- 2H-NbS2 (space group P63/mmc), Se substituting for Nb, 1 in 8: HSE06+D3(BJ) (remark: doubtful: the cells may differ in a second way, such as a distortion that only some of them made, so their differences needn't come from the stated change) near-Fermi-level density of states (DOS, window half-width ≈ 0.4 eV) 0.378 states/eV per atom
- lanthanum palladium phosphide (LaPd4P2) (space group P4_2/mnm), neutral nitrogen interstitial, 28-atom cell, from the pure elements: PET-OMAD-S (machine-learned potential) E_f 0.60 eV
- Rh2Pd intermetallic (space group I4/mmm): HSE06 (remark: doubtful: it includes the strain energy of another functional's geometry) heat of formation 0.08 eV/atom
- Ag5In3 (space group P3m1), neutral Ag vacancy (site 4 of 5), 32-atom cell: r²SCAN+rVV10 near-Fermi-level density of states (DOS, window half-width ≈ 0.4 eV) 0.314 states/eV per atom
- Cu2 S3 Si1 (space group Cmc2_1), (1 1 0) slab, 10.9 Å film: r2SCAN theoretical lowest direct bandgap 1.693 eV [expt.: bulk Cu2 S3 Si1 (Cc): band gap 2.56 eV (powder)]
- TaV2Ni6Zn3 intermetallic (space group Cmmm): HSE06 theoretical band-gap energy 0.00 eV
- V5Ga3 (space group Fmmm), neutral V vacancy (11-fold site), 32-atom cell: r2SCAN average outward displacement of the defect's nearest neighbors -0.037 Å, maximum change in position of a host atom 0.512 Å
- Zr3TiTa6Si8 (space group P1): PBEsol cell volume per atom 16.0 Å³ per atom